Simulation summary

[hybrid DFT (HSE06)] ZrTiSnS6, sheet: theoretical largest gap near E_F = 1.388 eV, theoretical HOMO-LUMO energy gap ΔE_HL = 1.388 eV
[DFT (r2SCAN)] Sc5Pd4Al, (101) film, about 10 Å thick ({510} on the underlying cubic axes), with Ni for the outermost Pd: DOS near E_F (about ±0.2 eV) = 0.769 states/eV per atom
[hybrid DFT (HSE06)] FeCo₃ in I4/mmm, (100) facet, thickness t = 5.2 Å: work function φ = 4.18 eV
[hybrid DFT (HSE06)] PtAgCuAl3 in Pmm2, Mn substituting for Cu, 1 in 4: DOS near E_F (about ±0.4 eV) = 0.357 states/eV per atom, spin polarisation near the Fermi level = -4.34 %, total magnetization of the cell = 3.84 Bohr magnetons, largest single-site spin moment (m_max) = 4.108 Bohr magnetons
[HSEsol] FeAsTe in P2₁/c, (010) facet, thickness t = 6.0 Å: EA = 4.60 eV
[WC] AgCuAu₂Sn₂ in Immm, (100) facet, thickness t = 6.0 Å: work function φ = 4.42 eV
[DFT (r2SCAN)] Ti₂Si in I4/mcm: unit-cell parameter a = 6.133 angstrom, c lattice constant = 4.920 angstrom
[PBEsol0] CdAl₂SnO₆ in P3̄m1: theoretical largest gap near E_F = 0.979 eV, theoretical HOMO-LUMO energy gap ΔE_HL = 0.979 eV
[DFT (r2SCAN)] LaY₃Ru₄Pb₄Si₄ in Cm: heat of formation = -0.70 eV atom⁻¹
[r2SCAN+SOC] TiPdZn₂ in F4̄3m, (110) facet, thickness t = 8.6 Å: DOS near E_F (about ±0.2 eV) = 0.546 states/eV per atom
[DFT (PBEsol)] Cs₂Pt₃S₄ in Fmmm: volume = 26.4 Å³ per atom [experiment: volume 26.22 Å³/atom (diffraction)]
[OFR2] Ti₃CuAl₂ in P2/m: DOS near E_F (about ±0.4 eV) = 0.953 states/eV per atom
[hybrid DFT (HSE06)] Ag₇Al in P4/mmm, neutral aluminum-site vacancy, 32 atoms per supercell: DOS near E_F (about ±0.4 eV) = 0.253 states/eV per atom
[HISS] Fe5Pt4Pd in P2/m, Al substituting for Fe (next to 4 Fe, 2 Pd and 6 Pt), 1 in 20 (remark: doubtful: the cell isn't fully relaxed): DOS near E_F (about ±0.4 eV) = 0.170 states/eV per atom, spin polarisation near the Fermi level = -18.73 %, total magnetization of the cell = 71 Bohr magnetons, largest single-site spin moment (m_max) = 3.573 Bohr magnetons
[DFT (r2SCAN)] ZrV₄Mo in F4̄3m: unit-cell parameter a = 7.152 angstrom
[hybrid DFT (HSE06)] Ca₂LaFe₃O₉ in P3̄m1: magnetic moment = 0.87 μB/atom
[r2SCAN+rVV10] V5Cr4 in I4/mmm: heat of formation = 0.03 eV atom⁻¹
[hybrid DFT (HSE06)] CaPdAs₂ in Cmcm, (001) facet, thickness t = 9.3 Å: work function φ = 4.08 eV
[hybrid DFT (HSE06)] Sr3Mg2Au4Ga2 in P-3m1, neutral Sr vacancy (next to 6 Au, 3 Ga and 3 Mg), 44-atom cell, from the pure elements (remark: doubtful: it includes the strain energy of another functional's geometry): formation enthalpy = 2.11 eV
[DFT-LDA] TlBr in Cmcm, free-standing 2D crystal, 1 ML: theoretical E_g (direct) = 2.829 eV [experiment: bulk TlBr (Pm-3m): smallest direct gap 3.05 eV (optical)]
[hybrid DFT (HSE06)] La₃Pd₂CuIn₃ in P6̄2m, (101̄0) facet, thickness t = 13.2 Å: work function φ = 2.63 eV
[r2SCAN+D3(BJ)] HfZr₂Se₃Te₃ in Cm: mean layer spacing = 6.582 angstrom
[hybrid DFT (HSE06)] Nb₆Mn₃O₁₁ in P3̄m1, neutral manganese-site vacancy (6-fold site), 40 atoms per supercell (remark: not the ground state; doubtful: the moment doesn't fit the electron count, so bands are partly filled on this k-mesh): theoretical largest gap near E_F = 1.245 eV, theoretical HOMO-LUMO energy gap ΔE_HL = 0.000 eV, total magnetization of the cell = 24.5 Bohr magnetons, largest single-site spin moment (m_max) = 4.556 Bohr magnetons
[vdW-DF3-opt1] Ti₄CoBi₂ in I4/mcm, (101) facet, thickness t = 10.9 Å: work function φ = 3.95 eV
[DFT (r2SCAN)] TiMo₅IrAg in Pmm2: DOS near E_F (about ±0.4 eV) = 0.938 states/eV per atom
[DFT (r2SCAN)] MgCu₂ in P6₃/mmc: unit-cell parameter a = 4.943 angstrom, c lattice constant = 7.967 angstrom, density = 5.965 g/cm3, average nearest-neighbour interatomic distance = 2.578 angstrom, minimum distance between any two atoms = 2.434 angstrom [experiment: MgCu2 (Fd-3m): density 5.76 g/cm³ (single crystal, 298 K)]
[DFT (PBEsol)] Co₃Pd₅Ni₂ in P3m1, rhodium substitutional on cobalt (site 2 of 3), Rh doping level: 16.7%: DOS near E_F (about ±0.4 eV) = 1.286 states/eV per atom, spin polarisation near the Fermi level = -51.01 %, total magnetization of the cell = 16.15 Bohr magnetons, largest single-site spin moment (m_max) = 2.026 Bohr magnetons
[MACE-MPA-0 (machine-learned potential)] Zr₂TiV₆Mn₃ in Immm: heat of formation = -0.05 eV atom⁻¹
[BEEF-vdW] Cs2AgPbCl6 in I4/mmm: DOS near E_F (about ±0.4 eV) = 0.163 states/eV per atom
[DFT (PBEsol)] ZrMoSe₄, free-standing 2D crystal: ionisation energy = 5.81 eV
[DFT (r2SCAN)] AlCu in P21/m, (010) surface, 8.0 Å film: average nearest-neighbour interatomic distance = 2.493 angstrom, distance between the top and bottom atomic planes of the slab = 6.104 angstrom, minimum distance between any two atoms = 2.405 angstrom
[DFT (r2SCAN)] LaAu₂AgAl₂ in P3̄m1, (112̄0) facet, thickness t = 11.0 Å: work function φ = 4.01 eV